Computed values

r²SCAN gives the (110) surface of K2LiGaF6 (Fm-3m) a surface energy σ of 0.52 J/m².
r²SCAN gives the (110) surface of NaZn2InTe4 (I-4) a surface energy σ of 0.33 J/m².
r2SCANh gives orthorhombic perovskite NdGaO3 a cell volume per atom of 11.5 Å^3/atom. In experiments on NdGaO3 (Pnma), the volume is 11.44 Å³/atom (diffraction).
r²SCAN predicts that MnFe2Ga3 (Cmmm) has a net spin moment of 0.00 μB per atom.
TASK gives LiGeTe2 (P-1) a calculated electronic band gap of 1.21 eV.
HSE06 predicts that CuInTeS (Cc) (temperature: 300) has a κL along c at room temperature (HSE06, phonon BTE) of 6.01 W m⁻¹ K⁻¹.
r2SCAN+DMFT at 600 K with J = 0.9 eV and a fixed double counting, paramagnetic, with an assumed rate for phonons predicts that TaMn3 (Fm-3m) (j: 0.9, double counting: fixed, bands: r2scan, kelvin: 600) has a paramagnetic-state electrical resistivity at 600 K from dynamical mean-field theory of 96 μΩ-cm and a Seebeck coefficient S of the paramagnetic phase at T = 600 K from DMFT of 9 μV K⁻¹.
r2SCANh gives Cu2GaBS4 (I-4) a cell volume per atom of 16.3 Å^3/atom.
r2SCAN+U predicts that ilmenite-type NiTiO3 has a K0 of 201 GPa.
r²SCAN predicts that SrAg12 (I4/mmm) has an electrical resistivity of a square nanowire 8 nm wide at room temperature (r2SCAN, with any SOC correction) of 21.9 μΩ-cm, an electron Drude lifetime τD at room temperature from r2SCAN, with spin–orbit correction if any of 17.3 fs, an electrical resistivity due to phonon scattering at 77 K in the Ziman approximation, using r2SCAN with any correction for spin-orbit interaction of 1.66 μΩ-cm, a plasma frequency (r2SCAN, with any SOC correction) of 6.10 eV, a (1/ρ)(dρ/dT) of the phonon-limited resistivity at room temperature in r2SCAN with any SOC correction of 0.342 % per K and a r2SCAN electrical resistivity anisotropy ratio (max/min, including any SOC correction) of 1.22.
G0W0 from r2SCAN predicts that MoN (P63/mmc) has a G0W0 quasiparticle lifetime of electrons 2 eV above the Fermi level of 6.7 fs, a G0W0 electron inelastic scattering length at 2 eV of 2.2 nm, a G0W0 electron inelastic scattering length at 5 eV of 0.5 nm, an inelastic lifetime τ of 2 eV holes in the G0W0 approximation of 6.9 fs and an inelastic mean free path (IMFP) of 2 eV holes from G₀W₀ of 3.3 nm.
r²SCAN gives a (010)-oriented surface of CrB-type HfPt an electron work function of 4.09 eV.
r²SCAN gives Ba3TaNb4O15 (P4/mbm) a formation enthalpy of -3.15 eV atom⁻¹.
r²SCAN predicts that V3MoO6 (R3) (gap: own, wavelength: 589, thickness: 50) has a calculated optical absorption edge minus bandgap of 0.22 eV, a refractive index at a wavelength of 589 nm of 2.36 and a refractive-index anisotropy at 589 nm of 0.850.
r²SCAN predicts that Rb2CuTaSe4 (Fddd) has a net spin moment of 0.00 μB per atom.
r²SCAN predicts that Th7Ir3 (P63mc) has a cell volume per atom of 27.7 Å^3/atom.